Simulation summary

As measured, ZnSnSb2 (I-42d) has a band gap of 0.4 eV. With HSE06, we obtain for chalcopyrite-type zinc tin antimonide a calculated minimum direct band gap of 0.58 eV.

Calculations on Ag2Al2Te3Se (space group #5) with HSE06 yield a calculated minimum direct band gap of 2.07 eV and a calculated band-gap energy (incl. SOC) of 1.91 eV.

Calculations on Cu2ZnGeTeSe3 (space group #8) with HSE06 yield a calculated minimum direct band gap of 0.66 eV.

With HSE06, we obtain for Ca6TiO8 (space group #225) a calculated minimum direct band gap of 5.20 eV.

Calculations on TaNb3V4O20 (space group #6) with HSE06 yield a calculated minimum direct band gap of 3.37 eV and a calculated band-gap energy (incl. SOC) of 3.32 eV.

Calculations on BiScO4 (space group #13) with HSE06 yield a calculated minimum direct band gap of 2.65 eV.

Calculations on La6BO6N3 (space group #63) with HSE06 yield a calculated minimum direct band gap of 2.02 eV.

Calculations on Sr2Sn (space group Pnma) with HSE06 yield a calculated minimum direct band gap of 0.59 eV and a calculated band-gap energy (incl. SOC) of 0.56 eV.

Experiment gives In0.5Ga0.5Sb (alloy, F-43m) a band gap of 0.43 eV. With r²SCANh, we obtain for CuAu-ordered In0.5Ga0.5Sb (space group #115) a calculated minimum direct band gap of 0.47 eV, a calculated density of 5.61 g/cm^3 and a formation energy with respect to competing phases of 20 meV/atom.

Calculations on AgScSe2 (space group #19) with HSE06 yield a calculated minimum direct band gap of 1.60 eV.

With HSE06, we obtain for Sr2Zn3O5 (space group Immm) a calculated minimum direct band gap of 2.61 eV and a calculated band-gap energy (incl. SOC) of 2.01 eV.

Measurements on AlAs (zincblende, F-43m) find a smallest direct gap of 3.14 eV (300 K, transmission). With HSE06, we obtain for WZ aluminum arsenide a calculated minimum direct band gap of 2.55 eV.

With HSE06, we obtain for Zn2SnGeN4 (space group #31) a calculated minimum direct band gap of 1.98 eV, a calculated band-gap energy (incl. SOC) of 1.98 eV, a calculated density of 6.36 g/cm^3 and a formation energy with respect to competing phases of 25 meV/atom.

With HSE06, we obtain for trigonal lithium hexafluorozirconate a calculated minimum direct band gap of 9.13 eV.

With HSE06, we obtain for CdCrO4 (space group Cmcm) a calculated minimum direct band gap of 3.54 eV and a calculated band-gap energy (incl. SOC) of 3.54 eV.

In the lab, BiZn2VO6 (P-1) shows a band gap of 2.4 eV (powder, diffuse reflectance). With HSE06, we obtain for BiZn2VO6 (space group #62) a calculated minimum direct band gap of 4.26 eV and a calculated band-gap energy (incl. SOC) of 3.89 eV.

Calculations on Ba2GeSe4 (space group #11) with HSE06 yield a calculated minimum direct band gap of 2.35 eV.

With r²SCAN+U, we obtain for LiTaO2 (space group #194) a calculated minimum direct band gap of 2.13 eV.

Calculations on SrSbO3 (space group #14) with HSE06 yield a calculated minimum direct band gap of 2.95 eV, a calculated density of 6.00 g/cm^3 and a formation energy with respect to competing phases of 143 meV/atom.

With HSE06+D3, we obtain for Ga2BiAs (space group #122) a calculated minimum direct band gap of 0.15 eV, a calculated density of 6.81 g/cm^3 and a formation energy with respect to competing phases of 43 meV/atom.

With HSE06, we obtain for BaMg2P2 (space group #164) a calculated minimum direct band gap of 2.50 eV, a calculated band-gap energy (incl. SOC) of 1.77 eV, a calculated density of 3.29 g/cm^3 and a formation energy with respect to competing phases of -117 meV/atom.

With HSE06, we obtain for Pb2GeTe3 (space group #156) a calculated minimum direct band gap of 1.04 eV.

Calculations on Ba2CdS3 (space group #62) with HSE06 yield a calculated minimum direct band gap of 3.16 eV and a calculated band-gap energy (incl. SOC) of 3.14 eV.

Calculations on Zn2Sn2As3N (space group #5) with HSEsol yield a calculated minimum direct band gap of 0.32 eV, a calculated density of 5.97 g/cm^3 and a formation energy with respect to competing phases of 93 meV/atom.

Calculations on wolframite-type manganese tungstate with HSE06 yield a calculated minimum direct band gap of 3.18 eV.

In the lab, GeS2 (amorphous) shows an optical gap of 3.07 eV. With HSE06, we obtain for low-temperature germanium disulfide (space group #43) a calculated minimum direct band gap of 3.61 eV and a calculated band-gap energy (incl. SOC) of 3.52 eV.

Experimentally, CaIn2O4 (Pnma) has a band gap of 3.2 eV (powder, approximate, RuO2-loaded photocatalyst). Calculations on CaIn2O4 (calcium indate) (space group #227) with HSE06 yield a calculated minimum direct band gap of 3.58 eV, a calculated band-gap energy (incl. SOC) of 3.58 eV, a calculated density of 5.57 g/cm^3 and a formation energy with respect to competing phases of -21 meV/atom.

With HSE06, we obtain for ReP3 (space group #62) a calculated minimum direct band gap of 0.55 eV and a calculated band-gap energy (incl. SOC) of 0.38 eV.

Measurements on Y2O3 (Ia-3) find a band gap of 5.6 eV (approximate value). Measurements on Y2O3 (bixbyite, Ia-3) find a band gap of 5.5 eV. Calculations on Y2O3 (yttrium oxide) (space group #167) with HSE06 yield a calculated minimum direct band gap of 6.16 eV and a calculated band-gap energy (incl. SOC) of 6.05 eV.

With HSE06, we obtain for K2TeO3 (space group P-3) a calculated minimum direct band gap of 4.98 eV and a calculated band-gap energy (incl. SOC) of 4.76 eV.

With r²SCAN, we obtain for Ce2Ta3O8Se2 (space group #58) a calculated minimum direct band gap of 0.86 eV.

Calculations on SrH(OH) (space group #129) with HSE06 yield a calculated minimum direct band gap of 4.25 eV, a calculated density of 3.82 g/cm^3 and a formation energy with respect to competing phases of 6 meV/atom.